First-principles data

| crystal | space group | system | observed | theory | remark | result |
|---|---|---|---|---|---|---|
| WMo3 | P2/m | - | - | DFT-LDA | - | density of states within about 0.4 eV of the Fermi level 0.622 states/eV per atom |
| α-MoO3 | Pnma | sheet, 1 layer | - | r2SCAN+rVV10 | - | mean distance to the nearest neighbour 1.758 Å; height between the outermost atoms 6.283 Å; lattice constant a 3.669 Å; lattice constant b 3.873 Å |
| NbW₃S₇Se | P3m1 | - | - | optB88-vdW | - | density of states within about 0.4 eV of the Fermi level 0.205 states/eV per atom |
| CdHgZr₂P₃Cl₃ | Cm | - | - | DFT-LDA | doubtful: it includes the strain energy of another functional's geometry | energy of mixing from Cd2Zr2P3Cl3 and Hg2Zr2P3Cl3 in the C2/m structure 1.394 meV/atom |
| TaSe₂ | - | chlorine dopant on a selenium site (Cl_Se) in a sheet, 4.17% Cl substitution | - | DFT (PBEsol) | - | work function 5.43 eV |
| YSc4N5 | I4/m | (001) surface, 9.1 Å film | - | r2SCAN meta-GGA | - | electron affinity 2.95 eV |
| rutile GeO₂ | P4₂/mnm | (101) slab, t_film = 4.8 Å | - | r2SCAN meta-GGA | - | ionization potential 8.58 eV |
| GeCr2SiTe6 | R3 | sheet, 2 layers | - | r2SCAN meta-GGA | - | ionization potential 5.15 eV |
| CaNiPI | R3m | atomically thin sheet, 1 monolayer | - | PBE+D3(BJ) | - | cleavage energy 0.39 J/m² |
| wurtzite GaSb | P6₃mc | - | GaSb (P63mc): band gap = 0.84 eV (nanostructure, monochromated valence EELS onset) | r2SCAN meta-GGA | - | calculated band gap 0.41 eV |
| M-YTaO₄ | C2/c | - | band gap = 5.0 eV (transmittance) | PBE0@PBE | - | calculated band gap 6.60 eV |
| SnPtS₂Se₂ | C2/m | - | - | PBE+D3(BJ) | - | volume 22.4 Å³ per atom |